Computed values

DFT (r2SCAN) run on Li2ReCl6 (P-31m) (remark: not the ground state) finished: highest spin magnetic moment among all atomic sites = 2.071 μB
DFT (r2SCAN) run on ScNiCr2O6 (R3), uniaxially strained by -3.6% along [11-20] finished: density of states N(E) averaged over approximately E_F ± 0.2 eV = 0.396 states/eV per atom, spin polarization P close to the Fermi level = 99.99 %, highest spin magnetic moment among all atomic sites = 2.630 μB, strain energy E_s = 8.960 meV/atom, axial stress under uniaxial loading (tensile positive) = -8.047 GPa
DFT (PBEsol) run on Sc2S2Se (Immm) finished: theoretical electronic band gap = 1.01 eV
DFT (r2SCAN) run on LiScPdGe (P-43m) finished: density of states N(E) averaged over approximately E_F ± 0.4 eV = 0.418 states/eV per atom, relative energy E_rel (reference: F-43m ordering) = 270.4 meV/atom
hybrid DFT (HSE06) run on Sr2Bi2O2Se3 (C2/m) finished: mean atomic volume = 24.8 Å³/atom [experiment: Sr2Bi2O2Se3 (P21/c): volume = 24.33 Å³/atom (295 K, diffraction)]
LC-ωPBE run on CsGeO6Cl (P312) finished: theoretical lowest direct band-gap energy E_dir = 9.812 eV
rev-vdW-DF2 run on VSSe (Cm) finished: density of states N(E) averaged over approximately E_F ± 0.2 eV = 0.571 states/eV per atom, spin polarization P close to the Fermi level = -35.98 %, highest spin magnetic moment among all atomic sites = 0.766 μB
r2SCAN+SOC run on Ti3Pd5 (P4/mmm), under 5 GPa finished: theoretical electronic band gap = 0.00 eV
HSE12s run on CrMoAs2 (Pmc21) finished: theoretical electronic band gap = 0.00 eV
DFT (r2SCAN) run on PdAu2 (C2/m), uniaxially strained by -3.6% along [010] finished: longest Pd–X distance (X = first-shell neighbor) = 2.949 angstrom, average lateral strain = 1.665 %
r2SCAN+D3(BJ) run on Nb3Se2 (I4/mmm), under biaxial strain of +3% in the (001) plane, other dimensions fixed finished: average nearest-neighbor distance ⟨d_NN⟩ = 2.731 angstrom, distance from selenium to the closest atom in its first coordination shell = 2.731 angstrom, longest Se–X distance (X = first-shell neighbor) = 2.733 angstrom
DFT (PBEsol) run on Cs2LiAlH6 (Fm-3m) finished: c44 = 30.37 GPa, median photon energy of the optical transitions = 6.236 eV, isotropic Poisson ratio (VRH) = 0.346
r2SCAN+rVV10 run on NbSnS2Se2 (C2/m), shear strain of +1.5% between the [010] and [001] directions finished: density of states N(E) averaged over approximately E_F ± 0.2 eV = 0.416 states/eV per atom
DFT (PBEsol) run on Cu2HgGeSe2Te2 (Amm2), uniaxially strained by +3.6% along [100] finished: mean atomic volume = 25.6 Å³/atom
DFT (PBEsol) run on Sr2Ca2AsBiO (I4mm), (110) biaxial strain, ε = +1.5% finished: average electron effective mass = 0.19 mₑ
MACE-MPA-0 (machine-learned potential) run on In3GaP2Sb2 (Amm2) finished: θ_D from elastic constants = 220.9 K
DFT (PBEsol) run on Ba2CuO3 (Immm), uniaxially strained by -2.4% along [010] finished: density of states N(E) averaged over approximately E_F ± 0.2 eV = 0.118 states/eV per atom, strain energy E_s = 4.018 meV/atom, axial stress under uniaxial loading (tensile positive) = -3.136 GPa
LAK run on ordered SbGaS0.5Se2.5 (P-3m1) finished: theoretical electronic band gap = 0.00 eV
CHGNet 0.3.0+D3(BJ) (machine-learned potential) run on WS2 (P-6m2) finished: mean atomic volume = 18.0 Å³/atom [experiment: WS2 (R3m): volume = 17.74 Å³/atom (diffraction)]
hybrid DFT (HSE06) run on Li2HPS4 (P1), uniaxially strained by -2% along [100] finished: theoretical electronic band gap = 3.69 eV
hybrid DFT (HSE06) run on La2MnPt3As4 (P-4m2), AFM, alternating (001) planes finished: net spin moment = 0.00 Bohr magnetons per atom
DFT (PBEsol) run on Li4NCl (R-3m), (10-10) biaxial strain, ε = -1.5% finished: lowest zone-center optical phonon frequency (negative if imaginary) = 145.6 cm-1, one-third of the trace of the high-frequency dielectric tensor = 4.125, n_∞ (orientational average) = 2.031
r2SCAN+rVV10 run on NiAg6 (I4/mmm) finished: density of states N(E) averaged over approximately E_F ± 0.2 eV = 0.416 states/eV per atom
SCAN run on In3PAsSb (Pm) (remark: doubtful) finished: imaginary part of the refractive index at 589 nm = 1.317